Simulation summary

Crystal & Space group & System & Functional & Remark & Result & experimental value \\
\hline
Cs$_2$Te$_3$ (cesium telluride) & Immm & (100) surface, 8.8 Å film & HSEsol & - & ionization potential 3.8 eV & - \\
FrPbF$_3$ (francium lead fluoride) & R3c & In-on-Pb substitution, 1 in 6 & HSE06 & - & theoretical widest gap near the Fermi level 2.250 eV; theoretical gap between filled and empty levels 1.073 eV; net spin moment of the cell 1 μB; largest spin moment on one atom 0.465 μB & - \\
SrMnSb$_2$ (strontium manganese antimonide) & P4/nmm & (100) surface, 4.4 Å film & r2SCAN & not the ground state & work function 3.9 eV & - \\
Be$_4$BiP$_6$SbSn$_4$ & P1 & - & PBEsol & doubtful: it relaxed to a cell whose proportions differ from the given one's by over 8% & volume 22 Å³ per atom & - \\
RhCo$_3$Pt intermetallic & - & thin film exposing the (11-20) face, about 8 Å thick & PBEsol & - & work function 4.8 eV & - \\
Hg$_2$SeTe(100) surface & Pmn2$_1$ & 4.5 Å film & mBEEF & - & theoretical band gap 1.3 eV & - \\
TiPtTe$_4$ (titanium platinum telluride) & P-3m1 & As-on-Te substitution (next to 3 Ti), 1 in 16 & SevenNet-l3i5 (machine-learned potential) & doubtful: it includes the strain energy of another functional's geometry & substitution energy 0.6 eV & - \\
Hg$_4$Mg$_2$S$_2$SeTe$_3$ & P1 & - & optPBE-vdW & doubtful: it includes the strain energy of another functional's geometry & energy of formation -0.4 eV per atom & - \\
Ta$_3$Nb$_2$Au intermetallic & P4/mmm & neutral Ta-site vacancy (next to 4 Au, 4 Nb and 6 Ta), 24-atom cell & r²SCAN+SOC & - & density of states within about 0.4 eV of the Fermi level 0.948 states/eV per atom & - \\
Ti$_2$PdN (titanium palladium nitride) & P6$_3$/mmc & (11-20) surface, 5.9 Å film & PBEsol & - & theoretical band gap 0.0 eV & - \\
Pb4SSe3 & C2/m & (010) surface, 8.6 Å film & r2SCAN & - & surface energy 0.3 J/m² & - \\
Al$_3$As$_2$InN$_2$ & P3m1 & - & HSE06 & - & theoretical band gap 0.0 eV & - \\
Cu3Mo2O9 & P-1 & - & TASK & - & largest spin moment on one atom 0.655 μB & Cu3Mo2O9 (monoclinic P2_1/m, P21/m): ordered moment = 0.74 μB (for Cu, 1.6 K, neutron powder diffraction) \\
Pt$_4$NiAl$_4$Co intermetallic & Amm2 & - & PBEsol+DMFT & - & theoretical band gap 0.0 eV & - \\
Sn2HgS3 & I4/mmm & - & r²SCAN+SOC & - & density of states within about 0.4 eV of the Fermi level 0.269 states/eV per atom & - \\
As$_4$Mg$_2$SiSn(100) surface & I-4 & 15.0 Å film & LDA & doubtful: it includes the strain energy of another functional's geometry & surface energy 0.9 J/m² & - \\
HfTa$_2$WSi$_2$ (hafnium tantalum tungsten silicide) & Fmm2 & - & HSE06 & - & volume 16 Å³ per atom & - \\
Y$_6$Rh$_5$Cu intermetallic & Cmmm & (010) surface, 21.5 Å film & PET-OMAD-S (machine-learned potential) & - & surface energy 1.2 J/m² & - \\
HfMnIr$_2$ intermetallic & Fm-3m & (110) surface, 6.7 Å film & PBEsol & - & density of states within about 0.2 eV of the Fermi level 0.813 states/eV per atom; spin polarisation near the Fermi level 30.45 %; largest spin moment on one atom 3.874 μB & - \\
FeB-type zirconium monogermanide(001) surface & - & 5.4 Å film & HSE06 & doubtful: it includes the strain energy of another functional's geometry & surface energy 1.4 J/m² & - \\
Pt$_7$SnSb$_2$ (platinum tin antimonide) & I4/mmm & - & BEEF-vdW & doubtful: it includes the strain energy of another functional's geometry & energy of formation -0.3 eV per atom & - \\
CuGa$_2$Te$_4$ (copper gallium telluride) & I-42m & (101) surface, 15.5 Å film & vdW-DF-cx & doubtful: it includes the strain energy of another functional's geometry & surface energy 0.6 J/m² & - \\
GeHgS(11-20) surface & P3m1 & 7.1 Å film & PBEsol & - & electron affinity 4.2 eV & - \\
MnPd3Ga2 & P4/mmm & neutral Ga-on-Mn antisite, 24-atom cell & r2SCAN & - & mean outward shift of the defect site's first shell of neighbours -0.014 Å; largest shift of a host atom 0.068 Å & - \\